DFT results

1. orthorhombic CuSiO₃ (No. 51), -2.4% biaxial strain in the (001) plane: HSE06+D3(BJ) (remark: not the ground state) highest spin moment of any atom 0.747 μB
2. trirutile CuTa₂O₆, -3% uniaxial strain along [110]: r²SCAN highest spin moment of any atom 0.732 μB, total energy per atom referenced to zero strain 1.931 meV atom⁻¹, σ (uniaxial, tension positive) -4.262 GPa
3. Cs2FeBrF6 (I4/mmm): HSE12 highest spin moment of any atom 4.362 μB
4. tetragonal Pb₂RuTaO₆ (No. 123), at 15 GPa: HSEsol highest spin moment of any atom 0.764 μB
5. orthorhombic Pb₂FeTaO₆ (No. 25): LDA+U (remark: not the ground state) highest spin moment of any atom 4.167 μB [experiment: Pb2FeTaO6 (alloy, R3m): ordered moment 3.08 μB (for Fe, 10 K, neutron powder diffraction)]
6. trigonal CsScMnI₆ (No. 149): B1WC highest spin moment of any atom 4.460 μB
7. rhombohedral Na₂OsCl₆ (No. 148), -1.5% biaxial strain in the (0001) plane, other dimensions held: r2SCAN+rVV10 highest spin moment of any atom 1.335 μB, total energy per atom referenced to zero strain 1.810 meV atom⁻¹, average in-plane stress (tensile positive) -0.870 GPa
8. cubic ErZrCo₂ (No. 225): PBEsol highest spin moment of any atom 2.604 μB